DFT results

ScMnGe (scandium manganese germanide) (I4/mmm, #139) by PBEsol → N(E) within ~0.4 eV of EF 0.893 states/eV per atom, near-EF spin polarization -20.95 %, highest spin moment of any atom 1.880 μ_B
Al5N4P (I-4m2, #119) by rMS-RPBEl → N(E) within ~0.4 eV of EF 0.054 states/eV per atom
AgSn2Sb3 (silver tin antimonide) (Cc, #9), neutral tin monovacancy (site 1 of 2), 36 atoms per supercell by PBEsol → max. displacement of host atoms 2.483 Å
In2Ga2Al3Sb7 (indium gallium aluminum antimonide) (Imm2, #44), cadmium on the aluminum site (site 1 of 2), sublattice concentration 1/6 by LDA → calculated E_gap (HOMO-LUMO) 0.000 eV
ZnSb2 (zinc antimonide) (P21/c, #14), (1 0 0) facet, 9.8-Å-thick slab by r²SCAN → ionisation energy 4.56 eV
B5SbAs4 (R3m, #160), (11-20) facet, 3.4-Å-thick slab by HSE06 → ionisation energy 5.81 eV
ordered Ba2As0.5P0.5 (P4/mmm, #123), (1 0 1) facet, 4.4-Å-thick slab by r²SCAN → average nearest-neighbour interatomic distance 3.379 Å, slab thickness between the outermost nuclei 2.680 Å, shortest interatomic distance 3.344 Å
Y2Sc3InN6 (yttrium scandium indium nitride) (P2/m, #10), carbon on the nitrogen site (next to 4 Sc and 2 Y), sublattice concentration 1/12 by r²SCAN → substitution energy 4.00 eV
Cs4Re6Se13 (cesium rhenium selenide) (C2/c, #15), osmium on the rhenium site (site 2 of 3), sublattice concentration 1/12 by SCAN → net μ_spin per cell 1 μ_B, highest spin moment of any atom 0.264 μ_B
ordered K0.4Li0.6Br (C2/m, #12) by DD-RSH-CAM → calculated maximum gap around the Fermi energy 7.641 eV, calculated E_gap (HOMO-LUMO) 7.641 eV
MgIn2Po4 (I-42m), (101) surface, 5.7 Å film by r²SCAN → conduction band minimum below the vacuum level 4.29 eV
Cs4Rb2SbBi (P-6m2, #187), neutral antimony monovacancy, 32 atoms per supercell by r²SCAN → calculated maximum gap around the Fermi energy 0.252 eV, calculated E_gap (HOMO-LUMO) 0.000 eV
IrNi3 intermetallic (P4/mmm, #123) by PBEsol → bulk modulus K 258 GPa
Ca2In intermetallic (Pnma, #62), (0 1 0) facet, 10.6-Å-thick slab by PBEsol → average nearest-neighbour interatomic distance 3.279 Å, slab thickness between the outermost nuclei 9.108 Å, shortest interatomic distance 3.187 Å
KPrS2 (potassium praseodymium sulfide) (R-3m, #166), (11-20) facet, 4.1-Å-thick slab by MS0 → calculated band gap Eg 0.98 eV
Sn3O4 (tin oxide) (P21/c, #14) by rev-vdW-DF2 → ΔEf -1.61 eV per atom
Fe2BiSbO8 (Immm) by r²SCAN (remark: not the ground state) → ΔEf -1.37 eV per atom
TaPt3Se8 (tantalum platinum selenide) (P-3m1, #164), neutral selenium monovacancy (site 2 of 4), 36 atoms per supercell by r2SCAN+D3(BJ) → N(E) within ~0.4 eV of EF 0.310 states/eV per atom
ordered PbS0.5Se0.5 (Cmmm, #65), tin on the lead site (next to 2 S and 4 Se), 6.25% Sn-doped by HSE06 → calculated maximum gap around the Fermi energy 0.592 eV, calculated E_gap (HOMO-LUMO) 0.592 eV [measured: undoped PbS0.5Se0.5 (alloy, Fm-3m): band gap 0.33 eV (300 K)]
HfLi4Hg intermetallic (C2/m, #12) by BEEF-vdW (remark: doubtful: it relaxed to a cell whose proportions differ from the given one's by over 8%) → ΔEf 0.13 eV per atom
BaLa2Co intermetallic (R3m, #160), (11-20) facet, 6.1-Å-thick slab by HSEsol (remark: doubtful: it includes the strain energy of another functional's geometry) → surface energy σ 0.67 J m⁻²
La5Se4S (I4/mmm), (110) surface, 12.0 Å film by PBEsol → N(E) within ~0.2 eV of EF 0.612 states/eV per atom
Mn3Co2Pt2Ni5 (Pm), neutral Mn vacancy (next to 2 Co, 9 Ni and 1 Pt), 24-atom cell, from the pure elements by optPBE-vdW (remark: doubtful: it includes the strain energy of another functional's geometry) → formation energy E_f 2.10 eV
Ge3N4 (I41/amd, #141), manganese on the germanium site (6-fold site), sublattice concentration 1/12 by r²SCAN → cell length a 5.811 Å, c lattice constant 8.211 Å, ⟨dNN⟩ (dopant site, 6-fold coordination) 1.987 Å, ΔV_atom/V_atom -0.297 %